Calculated properties

formula  symmetry  case  theory  result  expt.
CdZn5P4  P-42m  -  DFT (PBEsol)  a 5.759 angstrom; unit-cell edge length c 5.629 angstrom; crystal density 5.009 g/cc; average nearest-neighbor distance ⟨d_NN⟩ 2.438 angstrom  -
LaCu2Sn2  P4/nmm, No. 129  +4.5% uniaxial strain along [001]  r2SCAN meta-GGA  a 4.427 angstrom; unit-cell edge length c 11.12 angstrom; crystal density 7.670 g/cc; average nearest-neighbor distance ⟨d_NN⟩ 2.782 angstrom; min. La–1NN distance 3.375 angstrom; maximum first-shell bond length around lanthanum 3.643 angstrom  unstrained LaCu2Sn2 (CaBe2Ge2 type, P4/nmm): a = 4.485, c = 10.523 Å
TaNbAsP  Imm2  +1.5% biaxial strain in the (010) plane  DFT (PBEsol)  a 3.411 angstrom; lattice constant b 3.341 angstrom; unit-cell edge length c 11.63 angstrom; crystal density 9.513 g/cc; average nearest-neighbor distance ⟨d_NN⟩ 2.555 angstrom; min. P–1NN distance 2.531 angstrom  -
Sn4S3Se4Te  P3m1  -1.5% uniaxial strain along [0001]  r2SCAN+D3(BJ)  a 3.796 angstrom; unit-cell edge length c 24.44 angstrom; crystal density 5.523 g/cc; average nearest-neighbor distance ⟨d_NN⟩ 2.673 angstrom; min. S–1NN distance 2.610 angstrom; maximum first-shell bond length around sulfur 2.614 angstrom  -
In2Ga5As2Sb5  Cm  -  DFT (PBEsol)  a 18.73 angstrom; lattice constant b 4.318 angstrom; unit-cell edge length c 10.57 angstrom; crystal density 5.587 g/cc; average nearest-neighbor distance ⟨d_NN⟩ 2.584 angstrom; conventional unit-cell parameter β 111.7 °  -
alpha-GeS  -  -1.5% biaxial strain in the (100) plane  rev-vdW-DF2  a 10.62 angstrom; lattice constant b 3.630 angstrom; unit-cell edge length c 4.213 angstrom; crystal density 4.281 g/cc; average nearest-neighbor distance ⟨d_NN⟩ 2.452 angstrom; min. S–1NN distance 2.452 angstrom  GeS (Pnma): a = 10.481, b = 3.646, c = 4.299 Å (diffraction, on the paper's own axes); unstrained GeS (Pnma): density = 4.24 g/cm³ (single crystal, 298 K)
Cs6CdZnBr10  I-42m, No. 121  +1% biaxial strain in the (001) plane  DFT (PBE)  a 9.988 angstrom; unit-cell edge length c 15.63 angstrom; crystal density 3.779 g/cc; average nearest-neighbor distance ⟨d_NN⟩ 3.046 angstrom; min. Br–1NN distance 2.441 angstrom; maximum first-shell bond length around bromine 4.576 angstrom  -
PtAuCuAl  Pmmm, No. 47  at 9 GPa  DFT (PBEsol)  a 3.662 angstrom; lattice constant b 3.787 angstrom; unit-cell edge length c 3.933 angstrom; crystal density 14.69 g/cc; average nearest-neighbor distance ⟨d_NN⟩ 2.634 angstrom  -
Ga2Al2NP3  Pm, No. 6  -  DFT (PBE)  a 6.430 angstrom; lattice constant b 3.744 angstrom; unit-cell edge length c 6.452 angstrom; crystal density 3.400 g/cc; average nearest-neighbor distance ⟨d_NN⟩ 2.169 angstrom; conventional unit-cell parameter β 109.2 °  -
ordered ZnS0.25Se0.75  Pmm2, No. 25  at 2 GPa  rev-vdW-DF2  a 3.574 angstrom; lattice constant b 3.604 angstrom; unit-cell edge length c 12.17 angstrom; crystal density 5.617 g/cc; average nearest-neighbor distance ⟨d_NN⟩ 2.506 angstrom; min. Se–1NN distance 2.544 angstrom  -
Nb2CSi  Pmmn  at 4 GPa  r2SCAN meta-GGA  a 3.105 angstrom; lattice constant b 4.774 angstrom; unit-cell edge length c 7.528 angstrom; crystal density 6.724 g/cc; average nearest-neighbor distance ⟨d_NN⟩ 2.237 angstrom; min. C–1NN distance 2.112 angstrom  -
LuNi4P2  P42/mnm, No. 136  -  DFT (PBEsol)  a 6.941 angstrom; unit-cell edge length c 3.545 angstrom; crystal density 9.173 g/cc; average nearest-neighbor distance ⟨d_NN⟩ 2.329 angstrom; min. Lu–1NN distance 2.746 angstrom; maximum first-shell bond length around lutetium 3.103 angstrom  a = 7.047, c = 3.583 Å (powder X-ray diffraction)